formula & space group & system & method & remark & result & lab value \\
\hline
hexagonal silver copper cobalt oxide AgCuCo$_2$O$_4$ & P$\bar{6}$m2, hexagonal & - & r²SCAN & - & harmonic average of the effective mass of holes over crystal directions 5.234 m_e; isotropic shear modulus μ (Hill approximation) 64.93 GPa; Hill-averaged Young's modulus 175.4 GPa; C$_{11}$ 313.8 GPa; C$_{12}$ 99.61 GPa & - \\
LuMoO4Cl & P-1 & - & r²SCAN & - & static k value 9.0 & - \\
trigonal lead cadmium tin sulfide PbCdSnS$_3$ & P3m1, trigonal & -1.5% (0001) biaxial strain & LDA & - & atomic volume 22.0 Å³ per atom & - \\
B2 GaRu & Pm$\bar{3}$m, cubic & - & PET-OMAD-S (machine-learned potential) & - & Hill-averaged Poisson ratio 0.310; polycrystalline longitudinal sound velocity 5.537 km s⁻¹; polycrystalline transverse sound velocity 2.903 km s⁻¹; Θ$_D$ (elastic) 407.6 K & - \\
LaNi4Ag & F-43m & - & r²SCAN & without LO-TO splitting & highest-frequency Γ mode without LO–TO splitting 262 cm-1 & - \\
trigonal Bi$_2$Ge$_2$S$_5$ & P$\bar{3}$m1, trigonal & - & LDA & - & bulk elastic modulus 51 GPa & - \\
tetragonal Cr-Ru-Ir compound Cr$_2$Ru$_5$Ir & I4/mmm, tetragonal & - & r²SCAN & not the ground state; doubtful: the cells may be in different spin or electronic states, so their differences needn't come from the stated change & atomic volume 13.2 Å³ per atom & - \\
tetragonal thallium bismuth sulfide Tl$_3$BiS$_4$ & I4/mmm, tetragonal & - & r²SCAN & without LO-TO splitting & highest-frequency Γ mode without LO–TO splitting 208 cm-1 & - \\
orthorhombic rubidium potassium gold arsenide RbKAuAs & Ama2, orthorhombic & at 3 GPa & GGA-PBEsol & - & minimum optical phonon frequency ω$_{min}$ at the Γ point (imaginary modes negative) 48.42 cm-1 & - \\
monoclinic F$_8$SiSr$_2$ & C2/m, monoclinic & - & SCAN+rVV10 & - & atomic volume 13.9 Å³ per atom & - \\
monoclinic Cu$_2$GeO$_4$ & C2/c, monoclinic & uniaxial strain ε = +2.4% along [100] & PBEsol+DMFT & - & largest local d moment surviving at long times in the paramagnet 0.869 μB; largest instantaneous d-shell magnetic moment 0.945 μB & - \\
tetragonal W-Ru-Cu compound WRuCu$_2$ & I4/mmm, tetragonal & - & GGA-PBEsol & - & C$_{13}$ 192.8 GPa; C$_{33}$ 296.8 GPa; C$_{44}$ 138.1 GPa; orientationally averaged unscreened plasma frequency 5.726 eV; ab-plane unscreened plasma frequency 6.492 eV; intraband plasma energy for polarisation parallel to the c axis 3.751 eV & - \\
Rb3KCu4O4 & Imm2 & - & r²SCAN+D4 & - & ΔE$_f$ -1.03 eV per atom & - \\
PrAuGe & P63mc & - & HSE & - & net magnetic moment μ 0.67 μB per atom & - \\
orthorhombic ordered InP$_{0.8}$As$_{0.2}$ & Imm2, orthorhombic & - & GGA-PBEsol & without LO-TO splitting & highest-frequency Γ mode without LO–TO splitting 330 cm-1 & - \\
monoclinic carbon diselenide & C2/c, monoclinic & - & HSE06+D3(BJ) & without LO-TO splitting & highest-frequency Γ mode without LO–TO splitting 1293 cm-1 & - \\
InSbSSe2 & P3m1 & +4.5% shear strain between [11-20] and [1-100] & rVV10 & - & ΔE vs. the undeformed cell 2.179 meV/atom; shear stress component 0.539 GPa & - \\
tetragonal cadmium(II) selenide & P4$_2$/mnm, tetragonal & - & GGA-PBEsol & without LO-TO splitting & highest-frequency Γ mode without LO–TO splitting 196 cm-1 & - \\
tetragonal Rh-Ni compound Rh$_5$Ni & P4/mmm, tetragonal & uniaxial strain ε = +2% along [001] & GGA-PBEsol & without LO-TO splitting & highest-frequency Γ mode without LO–TO splitting 246 cm-1 & - \\
cubic Pd-Ga compound PdGa$_2$ & Fm$\bar{3}$m, cubic & - & GGA-PBEsol & without LO-TO splitting & highest-frequency Γ mode without LO–TO splitting 181 cm-1 & - \\
CaPbTe2 & P4/mmm & on the lattice of CaSnTe2 & r²SCAN & - & calculated band gap 1.27 eV & - \\
monoclinic Cu$_2$SeSnTe$_3$Zn & Cm, monoclinic & - & PET-OMat-S (machine-learned potential) & - & bulk elastic modulus 48 GPa & - \\
orthorhombic PdTi martensite & - & +2.25% [001]/[100] shear strain & r²SCAN & - & density of states N(E) averaged over approximately E$_F$ ± 0.2 eV 1.045 states/eV per atom; average Fermi velocity 3.226 10⁵ m/s; ΔE vs. the undeformed cell 0.720 meV/atom; shear stress component 0.752 GPa & - \\
trigonal Co-Pd-Ni compound CoPdNi$_4$ & P3m1, trigonal & - & PET-OMat-S (machine-learned potential) & - & bulk elastic modulus 195 GPa & - \\
Cd5STe4 & I-4m2 & - & GGA-PBEsol & - & minimum optical phonon frequency ω$_{min}$ at the Γ point (imaginary modes negative) 29.11 cm-1; average κ$_L$ at 300 K 3.683 W/(m·K); lattice thermal conductivity κ$_⊥$ (normal to c) at 300 K 4.077 W/(m·K); isotropic average of the lattice thermal conductivity tensor at 300 K in the absence of isotopic disorder 3.729 W/(m·K) & - \\
lonsdaleite elemental silicon & - & uniaxial strain ε = +0.5% along [0001] & GFN1-xTB (tight binding) & - & atomic volume 22.1 Å³ per atom & unstrained Si (Fd-3m): volume 20.02 Å³/atom (300 K, diffraction) \\
trigonal Bi$_2$Br$_2$STe & P3m1, trigonal & - & rVV10 & - & atomic volume 33.0 Å³ per atom & - \\
tetragonal yttrium gallium aluminum nitride YGa$_3$Al$_2$N$_6$ & P$\bar{4}$m2, tetragonal & using the ScGa$_3$Al$_2$N$_6$ cell parameters & B3LYP & - & calculated E$_g$^dir 3.527 eV & - \\
cubic Cu-Ni-In compound CuNi$_3$In$_4$ & Im$\bar{3}$m, cubic & - & HSE12 & - & atomic volume 15.4 Å³ per atom & - \\
Ba2SrCl6 & P-62m & +1.5% shear strain between [1-100] and [0001] & r²SCAN+D3(BJ)-ATM & without LO-TO splitting & highest-frequency Γ mode without LO–TO splitting 233 cm-1 & - \\
trigonal Cu-Ni-In compound CuNiIn$_3$ & P3m1, trigonal & using the PdNiIn$_3$ cell parameters & GGA-PBEsol & - & phonon-limited basal-plane resistivity at 300 K 7.493 μΩ cm; c-axis ρ$_e$-ph at 300 K 11.85 μΩ cm; electron-phonon coupling constant λ 0.215; electronic mean free path at T = 300 K 18.97 nm & - \\
orthorhombic Zr-Al compound Zr$_5$Al & Cmmm, orthorhombic & - & rev-vdW-DF2 & - & density of states N(E) averaged over approximately E$_F$ ± 0.2 eV 1.124 states/eV per atom & - \\